Q: What does r²SCAN give for an α-AlLiO2(11-20) slab in #166 (14.0 Å film)?
A: The ionization energy is 6.06 eV.

Q: What does PBE give for a neutral vacancy on the gold sublattice (VAu) (next to 9 Au and 3 Sn) in ζ′-SnAu5 (24-atom cell)?
A: The density of states within about 0.4 eV of the Fermi level is 0.298 states/eV per atom.

Q: What does AM05 give for a (110) slab of Hf-Pd-Al compound HfPdAl in #216 (6.5 Å film)?
A: The work function is 3.50 eV.

Measurements on GaTe0.5Se0.5 (alloy, monoclinic, C2/m) find a band gap of 1.8 eV (nanostructure, photoluminescence).
Q: What does optB88-vdW give for a two-dimensional (2D) nanosheet of Ga2TeSe in #186 (2 layers)?
A: The calculated band gap is 0.85 eV.

Q: What does PET-OMat-S (machine-learned potential) give for the In-Al compound InAl4 in #139?
A: The shear modulus (Hill average) is 15.30 GPa, the Young's modulus (Hill average) is 42.25 GPa, the elastic constant C11 is 84.67 GPa, the elastic constant C12 is 48.63 GPa, the elastic constant C13 is 46.25 GPa and the elastic constant C33 is 81.89 GPa.

Q: What does PBEsol give for a (10-10) slab of MgLiP (magnesium lithium phosphide) in #189 (17.0 Å film)?
A: The ionization energy is 3.87 eV.

Task: estimate the SevenNet-l3i5 (machine-learned potential) result for FeCoSi4 (iron cobalt silicide) in #166.
Answer: elastic constant C44 26.72 GPa, Poisson's ratio (Hill average) 0.450, longitudinal speed of sound in a polycrystal 6.384 km/s, transverse speed of sound in a polycrystal 1.924 km/s and elastic Debye temperature 278.4 K

Q: What does r²SCAN give for the neutral lead self-interstitial (Pb_i) in Ag5SnPbO6 (silver tin lead oxide) in #149 (26-atom cell)?
A: The largest shift of a host atom is 1.487 Å.

Task: estimate the PBE result for the (101) surface of Ir2ZnB2 in I4/mmm (5.8 Å film).
Answer: mean distance to the nearest neighbour 2.170 Å, distance between the film's outermost nuclei 5.139 Å and shortest distance between two atoms 2.037 Å

Task: estimate the PBE result for the Ti-Ta-Co-Cu compound TiTaCo8Cu2 in #160.
Answer: density of states within about 0.4 eV of the Fermi level 1.234 states/eV per atom, spin polarisation near the Fermi level -48.42 % and largest spin moment on one atom 0.981 μB

Task: estimate the PBE result for an alpha-cristobalite SiO2(100) slab in #92 (10.2 Å film).
Answer: mean distance to the nearest neighbour 1.587 Å, distance between the film's outermost nuclei 9.377 Å and shortest distance between two atoms 1.533 Å

In experiments on NbScO4 (P2/c), the band gap is 4.8 eV (monoclinic wolframite-type, powder, UV-vis diffuse reflectance).
Task: estimate the HSE06 result for wolframite-type NbScO4 in #13.
Answer: calculated band gap 5.07 eV

Task: estimate the PBEsol result for the Pt-Ni-Pd compound Pt2NiPd2 in #8.
Answer: volume 14.0 Å³/atom

Experimentally, Li2CO3 (C2/c) has a formation enthalpy of -1215.9 kJ/mol (298 K).
Q: What does SevenNet-0 (machine-learned potential) give for Li2CO3 in #11?
A: The energy of formation is -1.91 eV/atom.

Task: estimate the PBEsol result for a MoTaCN(11-20) slab in #187 (7.3 Å film).
Answer: work function 3.99 eV

As measured, bulk InN (P63mc) has a band gap of 0.69 eV.
Q: What does PBE give for a wurtzite InN(10-10) slab (9.3 Å film)?
A: The calculated band gap is 0.35 eV.

Task: estimate the LDA result for substitutional sulfur on the nitrogen site (SN) in SnMg2SiN4 in #82 (1 in 16).
Answer: calculated widest gap near the Fermi level 1.832 eV and calculated gap between filled and empty levels 0.000 eV

Q: What does PBE+D3(BJ) give for TiZrHf2N4Br4 in #42?
A: The volume is 20.4 Å³/atom.

Q: What does LDA give for substitutional indium on the calcium site (InCa) in CaF2 (calcium fluoride) in #225 (1 in 8) (remark: doubtful)?
A: The net spin moment of the cell is 0.926 μB and the largest spin moment on one atom is 0.322 μB.

Task: estimate the LDA result for InGa2Al3As2P4 in Cm (remark: doubtful: it includes the strain energy of another functional's geometry).
Answer: energy of formation -0.42 eV/atom

Task: estimate the PBE+D3(BJ) result for a neutral vacancy on the sulfur sublattice (VS) (next to 3 W) in WMoS4 (tungsten molybdenum sulfide) in #187 (under +2.25% of biaxial strain in the (0001) plane, 24-atom cell).
Answer: mean outward shift of the defect site's first shell of neighbours -0.038 Å and largest shift of a host atom 0.043 Å

Q: What does GFN1-xTB (tight binding) give for substitutional antimony on the platinum site (SbPt) in a sheet of PtSe2 (platinum selenide) (1 in 12) (remark: doubtful: a missing or small moment may come from starting with too little spin, or none)?
A: The calculated widest gap near the Fermi level is 0.705 eV and the calculated gap between filled and empty levels is 0.000 eV.

Task: estimate the PW91 result for P substituting for S in GeSnSTe in R3m (1 in 7) (remark: doubtful: it includes the strain energy of another functional's geometry).
Answer: substitution energy 1.02 eV

Q: What does HSE06@PBE give for a (001) slab of PtPdSe4 (platinum palladium selenide) in #14 (11.8 Å film)?
A: The calculated band gap is 0.74 eV.